DFT results

tetragonal Ni₄BP [#123] by r2SCAN => density of states within about 0.2 eV of the Fermi level 0.475 states/eV per atom, Drude plasma energy (mean over directions) 5.741 eV, Drude plasma energy (in the basal plane) 5.215 eV, Drude plasma energy (along c) 6.671 eV, resistivity times mean free path, ρλ (mean over directions) 8.687 10⁻¹⁶ Ω m², resistivity times mean free path, ρλ (in the basal plane) 10.85 10⁻¹⁶ Ω m²
tetragonal Ta₄N₃ [#139] by PBEsol => density of states within about 0.2 eV of the Fermi level 0.327 states/eV per atom
orthorhombic Y₂RuPdZn [#44], cell parameters taken from Y₂RuNiZn by HSEsol => density of states within about 0.2 eV of the Fermi level 0.419 states/eV per atom
hexagonal Ti₄GaGe [#187], cell parameters taken from Ti₄GaSn by PBEsol => density of states within about 0.2 eV of the Fermi level 1.050 states/eV per atom
tetragonal SnPbGe₂ [#115] by PBEsol => density of states within about 0.2 eV of the Fermi level 0.114 states/eV per atom, shear modulus (Hill average) 23.24 GPa, Young's modulus (Hill average) 59.74 GPa, elastic constant C11 80.09 GPa, elastic constant C12 23.60 GPa, elastic constant C13 35.62 GPa
tetragonal LaZnSn₂Si [#107] by r2SCAN+SOC => density of states within about 0.2 eV of the Fermi level 0.338 states/eV per atom
orthorhombic ZrMo₅ [#65] by r2SCAN+SOC => density of states within about 0.2 eV of the Fermi level 0.460 states/eV per atom
orthorhombic Al₂Ru [#47] by HSE12s => density of states within about 0.2 eV of the Fermi level 0.120 states/eV per atom
tetrataenite (NiFe) by LAK => density of states within about 0.2 eV of the Fermi level 0.682 states/eV per atom, spin polarisation near the Fermi level -65.50 %, largest spin moment on one atom 3.083 μB; vs lab value: NiFe (alloy, Fm-3m): ordered moment = 2.6 μB (for Fe, neutron diffuse scattering)
CoSi [C2/m] by LDA => density of states within about 0.2 eV of the Fermi level 0.734 states/eV per atom, mean Fermi velocity 3.524 10⁵ m/s
hexagonal Sb₂Te, -0.75% biaxial strain parallel to (10-10) by r2SCAN+D4 => density of states within about 0.2 eV of the Fermi level 0.076 states/eV per atom
orthorhombic Ru₂CuAl₃ [#65] by rSCAN => density of states within about 0.2 eV of the Fermi level 0.304 states/eV per atom
hexagonal MgGa [#187] by v2-sregTM => density of states within about 0.2 eV of the Fermi level 0.371 states/eV per atom, mean Fermi velocity 12.07 10⁵ m/s
orthorhombic TiMo₅ [#65] by WC => density of states within about 0.2 eV of the Fermi level 0.478 states/eV per atom
rhombohedral SnP [#160] by r2SCAN => density of states within about 0.2 eV of the Fermi level 0.038 states/eV per atom
tetragonal Hf₂TiCN₂ [#139], cell parameters taken from Hf₂ZrCN₂ by SCAN => density of states within about 0.2 eV of the Fermi level 0.284 states/eV per atom
monoclinic Cu₂VTeS₃ [#8], +0.75% biaxial strain parallel to (001) by revTPSS => density of states within about 0.2 eV of the Fermi level 0.550 states/eV per atom
γ'-MoC [P63/mmc], at 12 GPa by HISS => density of states within about 0.2 eV of the Fermi level 0.244 states/eV per atom
orthorhombic Ti₂Ta [#63] by OFR2 => density of states within about 0.2 eV of the Fermi level 1.258 states/eV per atom
MgYPt2 [Fm-3m] by r2SCAN => density of states within about 0.2 eV of the Fermi level 0.459 states/eV per atom, mean Fermi velocity 8.004 10⁵ m/s, Drude plasma energy (mean over directions) 7.034 eV, resistivity times mean free path, ρλ (mean over directions) 8.933 10⁻¹⁶ Ω m²
Nb2Pd [Fmmm], +1% biaxial strain in the (100) plane by LDA => density of states within about 0.2 eV of the Fermi level 0.709 states/eV per atom, mean Fermi velocity 5.183 10⁵ m/s, energy relative to the unstrained cell 1.638 meV/atom, mean in-plane stress, positive in tension 1.782 GPa
ZrHfN2 [R-3m] by WC => density of states within about 0.2 eV of the Fermi level 0.319 states/eV per atom, mean Fermi velocity 8.435 10⁵ m/s
orthorhombic B₃AlP₃As [#38], pressurized to 1.5 GPa by PBEsol => density of states within about 0.2 eV of the Fermi level 0.065 states/eV per atom
tetragonal TaPt₄ [#87] by AM05 => density of states within about 0.2 eV of the Fermi level 1.050 states/eV per atom
cubic MgZrAuZn [#216], cell parameters taken from MgZrAuAg by PBEsol+SOC => density of states within about 0.2 eV of the Fermi level 0.408 states/eV per atom, mean Fermi velocity 5.595 10⁵ m/s
tetragonal Ba₂Cu [#139] by PBEsol => density of states within about 0.2 eV of the Fermi level 0.810 states/eV per atom, mean Fermi velocity 4.116 10⁵ m/s
rhombohedral Ag₅Pd [#155] by HSE03 => density of states within about 0.2 eV of the Fermi level 0.241 states/eV per atom
trigonal ZrMoSe₃Te [#156], +3% [1-100]/[0001] shear strain by MS2 => density of states within about 0.2 eV of the Fermi level 0.318 states/eV per atom
orthorhombic PtNO₂F₆ [#65], pressurized to 1.5 GPa by PBEsol => density of states within about 0.2 eV of the Fermi level 0.647 states/eV per atom, spin polarisation near the Fermi level -72.30 %, largest spin moment on one atom 0.450 μB
tetragonal Zr₄PtCu [#97] by r2SCAN => density of states within about 0.2 eV of the Fermi level 0.991 states/eV per atom, Drude plasma energy (mean over directions) 3.086 eV, Drude plasma energy (in the basal plane) 2.846 eV, Drude plasma energy (along c) 3.518 eV, resistivity times mean free path, ρλ (mean over directions) 15.06 10⁻¹⁶ Ω m², resistivity times mean free path, ρλ (in the basal plane) 17.65 10⁻¹⁶ Ω m²
monoclinic Ag₂GaAl₂ [#10] by vdW-DF-cx => density of states within about 0.2 eV of the Fermi level 0.369 states/eV per atom
hexagonal Zr₃Cd₃Cu₂ [#189] by HSEsol => density of states within about 0.2 eV of the Fermi level 0.683 states/eV per atom